- Mg₂S₄Ti in P-3m1: MACE-MPA-0 (machine-learned potential) minimum optical phonon frequency ω_min at the Γ point (imaginary modes negative) 77.01 cm⁻¹
- MgSc2N in P63/mmc, +1.5% biaxial strain in the (0001) plane: r2SCAN out-of-plane strain ε_⊥ for the (0001) orientation -0.480 %
- gamma AlTi: PBEsol Debye temperature derived from elastic moduli 559.5 K
- O₉PbSn₄ in C2: WC computed minimum direct band gap 2.213 eV
- CrNb₉ in P4/mmm, on the lattice of TiNb9: PBEsol DOS within ~0.2 eV of E_F 1.479 states/eV per atom
- CN₂Nb₃ in Immm, +4.5% shear strain between [010] and [001]: r2SCAN nearest-neighbor distance averaged over all atoms 2.173 angstrom, min. N–1NN distance 2.207 angstrom, longest center-to-vertex distance in the N coordination polyhedron 2.286 angstrom
- Pb₅S₅SeSn in Pm: HSE06 formation energy per atom -0.52 eV per atom
- Fe₃MnNiPt in Pmm2, at 5 GPa: HSE12 DOS within ~0.2 eV of E_F 0.213 states/eV per atom, spin polarization P close to the Fermi level -16.60 %, largest on-site spin moment 3.741 μB
- MnP-type PdSn, -0.75% uniaxial strain along [100]: PBEsol V/N 18.9 Å3/atom; vs measured: unstrained PdSn (Pnma): volume = 18.74 Å³/atom (diffraction)
- Ag₂O₆PV in C2/m, +2% biaxial strain in the (100) plane, other dimensions held: PET-MAD-S 1.6 (machine-learned potential) strain energy per atom 6.503 meV/atom, mean in-plane stress σ_∥ (positive = tensile) 4.102 GPa
- As₄MoNb in P2/m, +0.75% shear strain between [010] and [001]: OFR2 DOS within ~0.4 eV of E_F 0.362 states/eV per atom
- Mg₂S₇Zn₅ in R3m: PBEsol second-order elastic constant C33 132.8 GPa, second-order elastic constant C44 20.83 GPa, ν_H 0.331, longitudinal sound speed in the polycrystalline material 5.519 km/s, isotropic aggregate V_S 2.774 km/s, Debye temperature derived from elastic moduli 340.5 K
- Ge₆HfNi₆ in P6/mmm, -0.75% biaxial strain in the (0001) plane: MACE-MPA-0 (machine-learned potential) V/N 13.6 Å3/atom
- Fe3CoPt2Ni2 in Pmmm, +1.5% uniaxial strain along [100]: optPBE-vdW DOS within ~0.2 eV of E_F 0.751 states/eV per atom, spin polarization P close to the Fermi level -38.05 %, largest on-site spin moment 2.778 μB
- ordered Li₀.₅Na₀.₅BiSe₂ in P2/m: BEEF-vdW (remark: doubtful: it includes the strain energy of another functional's geometry) formation energy per atom -0.73 eV per atom
- CoIr₂Mo in Cmcm, +1.5% biaxial strain in the (001) plane: SG4 computed band-gap energy 0.00 eV